Calculated properties

Within DFT-LDA, BaPb3S4 [Cmmm] (-1.6% uniaxial strain along [010]) is found to have a computed E_gap of 0.7 eV. TaOs2In [Fm-3m] was studied in OFR2, where its computed E_gap equals 0.0 eV. Ag2CdPbS2Se2 [Fmm2] (+3.6% shear strain between [100] and [010]) was studied in DFT (PBEsol), where its computed E_gap equals 0.0 eV. When unstrained V3Pt (Pm-3n) is measured, the band gap is 0 eV (a metal, no gap). A15 V3Pt (+1.5% uniaxial strain along [110]) was studied in HSE06 hybrid DFT, where its computed E_gap equals 0.0 eV. HfPt4S10 [C2/m] (on the lattice of HfSn4S10) was studied in rVV10, where its computed E_gap equals 0.8 eV. Y2ZrO5 [Cmc21] (on the lattice of Bi2ZrO5) was studied in HSE06 hybrid DFT, where its computed E_gap equals 4.8 eV. WPt5 [P-62m] was studied in HSE12s, where its computed E_gap equals 0.0 eV. Na2MgSnSe4 [I-4] was studied in rMGGAC (remark: doubtful: the run may have ended in a false, metastable or unconverged electronic or spin state), where its computed E_gap equals 2.9 eV. Within DD-RSH-CAM, Sc5GaN6 [Pmmm] is found to have a computed E_gap of 1.5 eV. Al4P3As [R3m] (-1% biaxial strain in the (0001) plane) was studied in RS-DDH, where its computed E_gap equals 2.0 eV. Within r2SCAN meta-GGA, ordered Ge0.375Si0.625 [P-4m2] (+3.6% biaxial strain in the (110) plane) is found to have a computed E_gap of 0.2 eV. Within MN15-L, Cu2SnTe3 [Imm2] (at 6 GPa) is found to have a computed E_gap of 0.0 eV. Within BEEF-vdW, In2GaP2As [I-4m2] (+3% biaxial strain in the (001) plane, other dimensions held) is found to have a computed E_gap of 0.0 eV. Within WC, ordered Sr2MgSb0.5As1.5 [Cm] is found to have a computed E_gap of 1.0 eV. Measurements on Ga2AlN3 (alloy, P63mc) find a band gap of 4.09 eV (film, photoluminescence peak). Ga2AlN3 [P31m] was studied in r2SCAN+D3(BJ), where its computed E_gap equals 3.1 eV. TaMoRhPt [Pmmm] was studied in HSE12, where its computed E_gap equals 0.0 eV. LiFeCl4 [I-4] was studied in HISS (remark: doubtful: it relaxed to a cell whose proportions differ from the given one's by over 8%), where its computed E_gap equals 4.5 eV. As measured, Al0.25Ga0.75N (alloy) has an optical gap of 4.2 eV (film, nanostructure, 10 K, approximate absorption edge, waveguide layer in GaN quantum dot heterostructure, photoluminescence excitation). Ga3AlN4 [P3m1] (-2.4% biaxial strain in the (0001) plane) was studied in HSE06 hybrid DFT, where its computed E_gap equals 3.7 eV. 2H-InCuO2 was studied in HSE06 hybrid DFT, where its computed E_gap equals 1.7 eV. Within HSE06 hybrid DFT, MgScRhSn [F-43m] is found to have a computed E_gap of 0.0 eV. Within rVV10, CF5NS2 [P-1] (at 2 GPa) is found to have a computed E_gap of 2.5 eV. AlGa2PSb2 [I-4m2] was studied in DSH, where its computed E_gap equals 1.2 eV. Within optB88-vdW, Nb5Pb3 [Cmmm] is found to have a computed E_gap of 0.0 eV. Within HSE06 hybrid DFT, Sc4GeO8 [C2/m] is found to have a computed E_gap of 5.2 eV.